Simulation summary

At the rev-vdW-DF2 level, Mo2VWS8 [P-6m2, hexagonal] shows a density of 5.347 g/cm³, a mean distance to the nearest neighbour of 2.396 Å, a lattice constant a of 3.167 Å, a lattice constant c of 24.43 Å and a mean distance from the V site to its 6 nearest neighbours of 2.353 Å.
At the DFT (r2SCAN) level, Mn3Nb3Li4Te2O16 [Cm, monoclinic] (remark: not the ground state) shows a lattice constant a of 10.96 Å, a lattice constant b of 6.024 Å, a lattice constant c of 10.46 Å, a density of 4.723 g/cm³, a mean distance to the nearest neighbour of 1.936 Å and a β of the conventional cell of 90.78 °.
At the PBE+D3(BJ) level, ordered In0.5Ga0.25Al0.25As0.5P0.5 [Pmm2, orthorhombic] (strained +4.5% in shear between [100] and [010]) shows an electron effective mass of 0.09 electron masses.
At the MACE-MPA-0 (machine-learned potential) level, TiRb4Se4 [P-43m, cubic] shows a shear modulus (Hill average) of 8.13 GPa, a Young's modulus (Hill average) of 20.46 GPa, an elastic constant C11 of 28.76 GPa, an elastic constant C12 of 6.86 GPa and an elastic constant C44 of 6.64 GPa.
At the hybrid DFT (HSE06) level, tausonite (strontium titanium trioxide) (+1% (001) biaxial strain) shows a calculated band gap of 3.2 eV. When unstrained SrTiO3 (Pm-3m) is measured, the band gap is 3.2 eV (powder, photoelectrochemical photocurrent spectrum).
According to DFT (LDA), Sr3Zr2RuO9 [P4/mmm] has a magnetic moment of 0.0 μB per atom.
According to PET-OMAD-S (machine-learned potential), β-lithium aluminide [Fd-3m, cubic] (uniaxially strained by +3% along [001]) has a lowest optical phonon at the zone centre (negative if imaginary) of 252.8 cm⁻¹.
According to PET-OMat-S (machine-learned potential), NiPt2CoSi4 [Pm, monoclinic] (remark: without LO-TO splitting) has a highest zone-center phonon of 403 cm⁻¹.
At the HSE06@PBE level, ordered Sb2S1.5Se1.5 [Pmc2_1, orthorhombic] (uniaxially strained by +2.4% along [001]) (remark: doubtful: the step to a band edge, which was taken from another method's bands, may not hold here) shows a calculated smallest direct gap of 1.408 eV. When Sb2S1.5Se1.5 (alloy, Pnma) is measured, the band gap is 1.33 eV (nanostructure, optical absorption).
According to DFT (r2SCAN), alpha-GeTe [R3m] (at 6 GPa) has a lattice constant a of 4.079 Å, a lattice constant c of 10.22 Å, a density of 6.771 g/cm³, a mean distance to the nearest neighbour of 2.780 Å, a shortest distance from Ge to its first shell of neighbours of 2.780 Å and a longest distance from Ge to its first shell of neighbours of 3.046 Å. Measurements on GeTe (R3m) at ambient pressure find a = 4.173, c = 10.691 Å (300 K, diffraction) and a density of 6.14 g/cm³.
According to r²SCAN+rVV10, ReNb2TaS8 [P2/m, monoclinic] (remark: doubtful: it includes the strain energy of another functional's geometry) has a formation energy of -1.0 eV per atom.
According to DFT-PBEsol, Nb3Hf2N5 [R-3m, rhombohedral] has a lattice constant a of 3.133 Å, a lattice constant c of 38.16 Å, a density of 10.84 g/cm³ and a mean distance to the nearest neighbour of 2.206 Å.
At the DFT-PBE level, IrScCaSrO6 [F-43m, cubic] shows a magnetic moment of 0.0 μB per atom.
At the RPBE level, ReSr3H7 [P6_3/mmc, hexagonal] (uniaxially strained by +3% along [0001]) shows a calculated smallest direct gap of 1.099 eV.
According to PBE+D3(BJ), β-indium(II) selenide [P6_3/mmc, hexagonal] has an elastic constant C33 of 39.30 GPa, an elastic constant C44 of 9.05 GPa and a Poisson's ratio (Hill average) of 0.276.
According to DFT-PBE, Zr2SeTe3 [P3m1] (+1.5% shear strain between [11-20] and [0001]) has a density of states within about 0.2 eV of the Fermi level of 0.297 states/eV per atom.
At the MACE-MPA-0 (machine-learned potential) level, rutile tin(IV) oxide (-1.6% (001) biaxial strain) (remark: without LO-TO splitting) shows a highest zone-center phonon of 735 cm⁻¹. Experimentally, unstrained SnO2 (rutile (cassiterite), P42/mnm) has a highest zone-centre phonon of 773 cm⁻¹ (Raman).
According to PET-OMat-S (machine-learned potential), ordered K1.5Li1.5Bi [P-6m2, hexagonal] has a formation energy of -0.3 eV per atom.
According to SCAN, InAl5N6 [P3m1] (at 10 GPa) has a volume of 11 Å³ per atom.
According to HSE06@PBE, 6H-zinc monosulfide has a calculated band gap of 3.4 eV. When it is measured, the band gap is 3.84 eV (6H).
At the MACE-MPA-0 (machine-learned potential) level, MgSnN2 (magnesium tin nitride) [P3m1, trigonal] (at p = 12 GPa) (remark: without LO-TO splitting) shows a highest zone-center phonon of 674 cm⁻¹.
According to DFT-PBE, NbPb2ScO6 [Amm2, orthorhombic] (-4.5% (100) biaxial strain) has an energy relative to the unstrained cell of 33.58 meV/atom and a mean in-plane stress, positive in tension of -9.364 GPa.
At the DFT-PBE level, ZrBa2Si2O8 [P4bm, tetragonal] (-1.5% (001) biaxial strain) shows a lattice constant a of 8.709 Å, a lattice constant c of 5.355 Å, a density of 4.497 g/cm³, a mean distance to the nearest neighbour of 1.831 Å, a shortest distance from Si to its first shell of neighbours of 1.605 Å and a longest distance from Si to its first shell of neighbours of 1.669 Å.
According to DFT-PBEsol, Sr2TeO5 [C2/c, monoclinic] has a volume of 14 Å³ per atom.
According to GFN1-xTB (tight binding), ordered MoS0.25Se1.75 [Cm, monoclinic] (+1.6% (100) biaxial strain) has a volume of 21 Å³ per atom.
According to mBJ, Zn2RbBO3F2 [R32, rhombohedral] has a hole mass (harmonic mean over directions) of 2.696 m_e.
At the SCAN level, a sheet of Mo2S3Se (+2% biaxial strain in its plane) shows an electron effective mass of 0.40 electron masses.
According to DFT (r2SCAN), VTa4C5 [C2/m, monoclinic] has a lattice constant a of 10.38 Å, a lattice constant b of 3.123 Å, a lattice constant c of 7.658 Å, a density of 12.82 g/cm³, a mean distance to the nearest neighbour of 2.164 Å and a β of the conventional cell of 119.4 °.
According to MEAM (force field), CoFe6Mn [P4/mmm, tetragonal] (ordering with P4/mmm symmetry, 0% of pairs unlike) has a volume of 12 Å³ per atom.
At the PET-OMAD-S (machine-learned potential) level, SnGe11 [P3m1, trigonal] shows a volume of 24 Å³ per atom.
At the DFT-PBE level, A15 RhV3 shows a lattice constant a of 4.774 Å, a density of 7.806 g/cm³ and a mean distance to the nearest neighbour of 2.457 Å. Measurements on it find a = 4.785 Å (A15).
According to PBE+D3(BJ), VAlAs2I2 [Cm, monoclinic] has a volume of 26 Å³ per atom.